According to r²SCAN, orthorhombic ThCrB<sub>4</sub> (thorium chromium boride) in No. 55 has a ΔE<sub>f</sub> of -0.57 eV atom⁻¹. At the r²SCAN level, CoZnGa in Pmmm shows a ΔE<sub>f</sub> of -0.14 eV atom⁻¹. According to r2SCAN with the coupling to phonons, rhombohedral La<sub>4</sub>Ni<sub>3</sub>Sn<sub>4</sub> intermetallic in No. 146 has an electronic specific heat coefficient γ calculated with r2SCAN of 36.39 mJ/(mol K²). According to r²SCAN, RbUO3 in Pm-3m has a cell volume per atom of 16.3 A^3/atom. Measurements on it find a volume of 16.15 Å³/atom (diffraction). At the r2SCAN+rVV10 level, the (110) surface plane of cubic Na<sub>3</sub>PSe<sub>4</sub> shows an IP of 4.29 eV. According to r²SCAN, EuSr2As4 in Fdd2 (remark: the magnetic order is undecided) has a net magnetic moment μ of 1.00 Bohr magnetons per atom. At the r²SCAN level, the (10-11) surface plane of trigonal SnV<sub>2</sub>O<sub>6</sub> (tin vanadium oxide) in No. 162 shows a specific surface energy of 0.92 J m⁻². At the r²SCAN level, Tb2Rh9B6 in P6/mmm shows a modulus of rigidity of 109 GPa and a Young's modulus of elasticity of 281 GPa.